Calculated properties

| Formula | Space group | Case | Functional | Remark | Result | experimental value |
|---|---|---|---|---|---|---|
| ordered Sn₀.₃₇₅Si₀.₁₂₅Ge₀.₅ | Cm | - | PET-OMat-S (machine-learned potential) | without LO-TO splitting | top optical phonon 320 cm-1 | - |
| YAgF₄ | P4/mmm | - | PET-MAD-S 1.6 (machine-learned potential) | - | energy of formation -3.37 eV/atom | - |
| ordered AlP₀.₅As₀.₅ | P2₁/m | - | GAM | - | energy of formation 0.33 eV/atom | - |
| Y2CuAu | Fm-3m | - | r²SCAN+SOC | - | density of states within about 0.2 eV of the Fermi level 0.482 states/eV per atom | - |
| LiS8 | P-1 | at 6 GPa | optB88-vdW | - | density of states within about 0.2 eV of the Fermi level 0.233 states/eV per atom | - |
| Al₃N₂P | P3m1 | +1.5% shear strain between [0001] and [11-20] | PBEsol | - | lowest optical phonon at the zone centre (negative if imaginary) 64.17 cm⁻¹ | - |
| MgCdZn₂Te₂S₂ | P2 | - | r2SCAN | - | energy of formation -0.84 eV/atom | - |
| Mg₂Pt | C2/c | - | r²SCAN+SOC | - | energy of formation -0.62 eV/atom | Mg2Pt (I4/mcm): formation enthalpy -195.6 kJ/mol (powder, 298 K, solution calorimetry in tin) |
| ZnSnP₂ (zinc tin diphosphide) | R3m | - | PET-MAD-S 1.6 (machine-learned potential) | - | volume 22.7 Å³/atom | - |
| PbMgS₂ | R-3m | - | RPA@r²SCAN | - | energy of formation -1.20 eV/atom | - |
| Cs₂NaLuI₆ | Fm-3m | - | HSE06 | - | density 4.420 g/cm³; mean distance to the nearest neighbour 3.263 Å; lattice constant a 12.26 Å; mean distance from the I site to its 2 nearest neighbours 3.064 Å | - |
| Y₂O₂Se (yttrium oxyselenide) | P-3m1 | - | r2SCAN | without LO-TO splitting | top optical phonon 465 cm-1 | - |
| Zn₅Cu₃ | P4/mmm | - | HSE06 | doubtful: it includes the strain energy of another functional's geometry | energy of formation -0.08 eV/atom | - |
| RbReCl₆ | R-3 | - | SevenNet-0 (machine-learned potential) | without LO-TO splitting | top optical phonon 329 cm-1 | - |
| LiSrN | P42/mmc | - | PBEsol | - | volume 17.6 Å³/atom | - |
| Ag₄BC | P4/mmm | - | PBEsol | - | energy of formation 1.11 eV/atom | - |